Calculated properties

vdW-DF3-opt2 gives orthorhombic palladium diselenide (space group No. 61) an energy of formation of -0.28 eV per atom.
vdW-DF-cx predicts that Re2C (space group No. 194) has a lattice constant a of 2.841 Å and a lattice constant c of 9.846 Å. Experimentally, it has a = 2.842, c = 9.858 Å (powder XRD).
LDA predicts that K4Si23 clathrate has a lattice constant a of 10.188 Å. Measurements on it find a = 10.3 Å (single crystal).
vdW-DF2 predicts that LiBa4Ga5Se12 (space group P-421c) has a volume of 30.8 Å³ per atom. Experimentally, LiBa4Ga5Se12 (P-421c) has a volume of 27.35 Å³/atom (93 K, diffraction).
HSEsol predicts that rock-salt YSb (space group Fm-3m) has an isotropic shear modulus of 41.9 GPa, an isotropic Young's modulus of 104 GPa, an isotropic Poisson's ratio of 0.243, an elastic constant C11 of 166 GPa, an elastic constant C12 of 18.5 GPa and an elastic constant C13 of 18.5 GPa.
mBJ gives CsInCl3 (space group No. 87) (geometry optimized at the r²SCAN+rVV10 level) a calculated band gap of 2.29 eV. In experiments on CsInCl3 (I4/m), the optical gap is 3.0 eV (charge-ordered distorted double perovskite, 300 K, optical absorbance).
G0W0@r2SCAN gives orthorhombic LaScO3 (space group Pnma) (on the r2SCAN structure) a calculated band gap of 6.94 eV. Experimentally, it has a band gap of 6.0 eV (onset of optical conductivity).
vdW-DF3-opt2 predicts that KSbSe2 (space group P-1) has an energy of formation of -0.70 eV per atom.
GGA-PBE predicts that Zn2MoO4(TeO3) (space group P21) has a lattice constant a of 5.210 Å, a lattice constant b of 8.763 Å, a lattice constant c of 7.397 Å and a cell angle β of 100.94 degrees.
revPBE+D3 gives GdScS3 (space group No. 62) a calculated least direct gap of 1.29 eV. When it is measured, the band gap is 2.1 eV (optical band gap).
revPBE+D3 gives terbium iron garnet (Tb3Fe5O12) (space group No. 230) (remark: 4f moments left out) a net moment of 0.25 μB per atom. Experimentally, Tb3Fe5O12 (Ia-3d) has a saturation moment per atom of 0.91 μB (garnet).
vdW-DF-cx predicts that wolframite-type MgWO4 (space group P2/c) has an isotropic shear modulus of 65.6 GPa, an isotropic Young's modulus of 170 GPa, an isotropic Poisson's ratio of 0.298, an elastic constant C11 of 214 GPa, an elastic constant C12 of 97.3 GPa and an elastic constant C13 of 97.6 GPa.